Calculated properties

| Crystal | Space group | Case | Functional | Remark | Result | measured |
|---|---|---|---|---|---|---|
| cubic Ho3YN4 | Pm-3m | - | SevenNet-l3i5 (machine-learned potential) | - | volume 14.6 Å³ per atom | - |
| rhombohedral NiRuSi4 | R-3m | at 2.5 GPa | PW91 | - | density of states within about 0.2 eV of the Fermi level 0.341 states/eV per atom | - |
| Mg2CdZnS4 | Pm | +0.75% biaxial strain in the (010) plane | GGA-PBEsol | - | volume 22.4 Å³ per atom | - |
| monoclinic FeNi | C2/m | +3% uniaxial strain along [010] | PW91 | - | net magnetic moment 1.60 μB per atom | unstrained Fe0.5Ni0.5 (alloy, Fm-3m): saturation moment per atom = 1.65 μB (magnetisation) |
| moly disulfide (MoS2) | - | 2D slab, +1.5% uniaxial strain in its plane, at right angles to a shortest lattice vector | GGA-PBE | - | lowest optical phonon at the zone centre (negative if imaginary) 273.1 cm⁻¹ | - |
| trigonal Sn4Ge9Si3 | P3m1 | +3% uniaxial strain along [0001] | GFN1-xTB (tight binding) | - | energy relative to the unstrained cell 6.341 meV/atom; uniaxial stress, positive in tension 2.351 GPa | - |
| cuprite red copper oxide | - | +1.5% biaxial strain in the (001) plane | GW (G0W0 from LDA) | - | calculated band gap 1.24 eV | unstrained Cu2O (Pn-3m): band gap = 2.1 eV (298 K) |
| orthorhombic Pd3Co3FeMn | Pmmm | +4.5% shear strain between [100] and [001] | r2SCAN+rVV10 | - | density of states within about 0.2 eV of the Fermi level 0.638 states/eV per atom; spin polarisation near the Fermi level -57.36 %; largest spin moment on one atom 3.508 μB | - |
| monoclinic AlInSe3 | Cm | - | PBE+D3(BJ) | - | mean distance from the Se site to its first shell of neighbours 2.679 Å | - |
| trigonal Al2Mo2CN3 | P3m1 | - | MACE-MPA-0 (machine-learned potential) | - | lowest optical phonon at the zone centre (negative if imaginary) -34.05 cm⁻¹ | - |
| trigonal PbGeSe3 | P3m1 | +3% biaxial strain in the (0001) plane, other dimensions held | GGA-PBE | - | density of states within about 0.2 eV of the Fermi level 0.527 states/eV per atom | - |
| orthorhombic Fe2Sr3O5 | Immm | -1% biaxial strain in the (001) plane | GGA-PBEsol | doubtful | energy relative to the unstrained cell 2.118 meV/atom | - |
| orthorhombic TaCrS4 | Cmmm | -1.5% uniaxial strain along [010] | MACE-MPA-0 (machine-learned potential) | - | energy relative to the unstrained cell 1.957 meV/atom; uniaxial stress, positive in tension -2.237 GPa | - |
| tetragonal PbSnBa2O6 | P4/mmm | - | GGA-PBEsol | - | bulk modulus 128 GPa | - |
| monoclinic GaCd2CuS4 | Cm | - | MACE-MPA-0 (machine-learned potential) | - | formation energy -0.56 eV per atom | - |
| hexagonal AlInS3 | P6_3/mmc | - | DFT-LDA | - | lowest optical phonon at the zone centre (negative if imaginary) -40.20 cm⁻¹ | - |
| anatase (titanium(IV) oxide) | - | +1% biaxial strain in the (001) plane | r2SCAN+D3(BJ) | - | lowest optical phonon at the zone centre (negative if imaginary) 124.1 cm⁻¹; mean electronic relative permittivity 6.036; long-wavelength refractive index (mean over directions) 2.457; birefringence (extraordinary less ordinary index) -0.082 | unstrained TiO2 (anatase, I41/amd): electronic permittivity = 6.25 (single crystal, from square of refractive index), refractive index = 2.554 (at 589 nm), size of the birefringence = 0.0732 (at 589 nm, 298 K) |
| PdTe2 | P-3m1 | - | rev-vdW-DF2 | - | volume 24.7 Å³ per atom | volume = 23.90 Å³/atom (113 K, diffraction) |
| orthorhombic Ti2N2O | Cmc2_1 | - | GGA-PBEsol | - | lattice constant a 10.03 Å; lattice constant b 5.980 Å; lattice constant c 5.427 Å; density 2.853 g/cm³; mean distance to the nearest neighbour 1.843 Å | - |
| orthorhombic CoW5 | Cmmm | at 7.5 GPa | GGA-PBEsol | - | volume 14.6 Å³ per atom | - |
| monoclinic AlGaLu2O6 | C2/m | - | GGA-PBE | - | mean electron effective mass 0.35 electron masses | - |
| rhombohedral Sn2ZnCdO6 | R3 | - | HSE06@PBE | - | calculated smallest direct gap 3.015 eV | - |
| Zr3Mn3Sn2 | P-6m2 | - | revTPSS | - | net magnetic moment 1.25 μB per atom | - |
| orthorhombic InYSr2Te5 | Cmc2_1 | - | GGA-PBE | - | mean electron effective mass 0.20 electron masses | - |